AlGa2Sb3 (space group #156) by rSCAN => calculated widest gap near the Fermi level 0.380 eV, calculated gap between filled and empty levels 0.380 eV
SiGe (space group P2/m) by r2SCAN meta-GGA => calculated widest gap near the Fermi level 0.786 eV, calculated gap between filled and empty levels 0.786 eV; vs measured: Si0.5Ge0.5 (alloy, amorphous): optical gap 1.43 eV (film, hydrogenated a-Si,Ge:H, about 50 at.% Ge, magnetron sputtered, Tauc plot)
zinc-blende indium arsenide, neutral arsenic antisite on the indium site, 32-atom cell by HSEsol => calculated widest gap near the Fermi level 0.739 eV, calculated gap between filled and empty levels 0.739 eV; vs measured: undoped InAs (F-43m): band gap 0.35 eV (300 K)
Sn2TiS6 (space group #164), zirconium at the tin position, 1 in 8 by rev-vdW-DF2 => calculated widest gap near the Fermi level 0.348 eV, calculated gap between filled and empty levels 0.348 eV
ordered Mg0.5Zn0.5O (space group #156), neutral oxygen vacancy (next to 4 Zn), 32-atom cell by GGA-PBEsol => calculated widest gap near the Fermi level 1.964 eV, calculated gap between filled and empty levels 1.964 eV; vs measured: Mg0.5Zn0.5O (alloy, P63mc): band gap 4.5 eV (film)
hexagonal lanthana, neutral interstitial lanthanum, 30-atom cell by PBE0 => calculated widest gap near the Fermi level 4.205 eV, calculated gap between filled and empty levels 0.000 eV; vs measured: undoped La2O3 (P-3m1): band gap 6.0 eV (indirect, approximate)
Zn2MgS3 (space group #156), neutral zinc vacancy (site 2 of 2), 24-atom cell by r2SCAN+D3(BJ) => calculated widest gap near the Fermi level 2.675 eV, calculated gap between filled and empty levels 0.000 eV
ordered Hf0.5Zr0.5SiO4 (space group #119) by r2SCAN0 => calculated widest gap near the Fermi level 7.833 eV, calculated gap between filled and empty levels 7.833 eV
Al2Ga4P5N (space group #5), germanium at the gallium position (next to 1 N and 3 P), 8.33% Ge by GGA-PBEsol => calculated widest gap near the Fermi level 0.458 eV, calculated gap between filled and empty levels 0.000 eV
zinc-blende aluminum nitride, cadmium at the aluminum position, 1 in 27 by GGA-PBEsol => calculated widest gap near the Fermi level 2.693 eV, calculated gap between filled and empty levels 0.000 eV; vs measured: undoped AlN (zincblende, F-43m): band gap 5.4 eV (indirect)
Al3Ga2InN6 (space group #8) by HSE06@PBE => calculated widest gap near the Fermi level 3.183 eV, calculated gap between filled and empty levels 3.183 eV
CsMgCl3 (space group P63/mmc), S substituting for Cl, 1 in 18 by HSE06@PBE => calculated widest gap near the Fermi level 3.748 eV, calculated gap between filled and empty levels 2.147 eV, net spin moment of the cell 1 μB, largest spin moment on one atom 0.434 μB; vs measured: undoped CsMgCl3 (P63/mmc): band gap 8.5 eV
Sn3HfO8 (space group #21), nitrogen at the oxygen position (site 3 of 3), 4.17% N by r2SCAN+rVV10 => calculated widest gap near the Fermi level 2.027 eV, calculated gap between filled and empty levels 2.027 eV
wurtzite aluminum phosphide, antimony at the phosphorus position, 1 in 18 by GGA-PBEsol => calculated widest gap near the Fermi level 1.655 eV, calculated gap between filled and empty levels 1.655 eV; vs measured: undoped AlP (F-43m): band gap 2.5 eV (4 K, excitonic edge of the indirect gap)
gamma-CuI (space group F-43m) by r2SCAN+D3(BJ) => calculated widest gap near the Fermi level 1.581 eV, calculated gap between filled and empty levels 1.581 eV; vs measured: band gap 2.95 eV (298 K)
Li6VCl8 (space group Fm-3m), neutral Cl vacancy (5-fold site), 30-atom cell by HSE06 hybrid DFT => calculated widest gap near the Fermi level 2.255 eV, calculated gap between filled and empty levels 1.787 eV, net spin moment of the cell 7 μB, largest spin moment on one atom 2.916 μB